crystal	symmetry	case	functional	result	experimental value
MgAu2SnSSe3	Cm	-	r2SCAN meta-GGA	calculated E_gap 0.3 eV	-
ethanedioic acid (C2H2O4)	P21/c	at 3 GPa	PBEsol+D3(BJ)	calculated E_gap 3.2 eV	-
RhAlCl6	C2	-	PBEsol+DMFT	largest persistent d-electron local moment in the paramagnet 0.054 Bohr magnetons; maximum instantaneous local moment of a d shell 1.092 Bohr magnetons	-
TiMoN2	P-6	-	DFT-LDA	DOS within ~0.4 eV of EF 0.202 states/eV per atom	-
BaPtSeO6	P312	-	r2SCAN meta-GGA	electron effective mass 1.13 mₑ	-
FeIn	P6/mmm	-	LAK	DOS within ~0.2 eV of EF 0.485 states/eV per atom; spin polarization near EF -46.39 %; largest on-site spin moment 2.808 Bohr magnetons	-
HgSb2Se2Cl2	C2/m	+0.8% biaxial strain in the (001) plane	optB88-vdW	average volume per atom 28 Å³ per atom	-
monoclinic KO3Cl	P21/m	-	PBE0-1/3	calculated smallest direct gap 9.092 eV	band gap = 8.0 eV (reflection and photoemission yield spectra)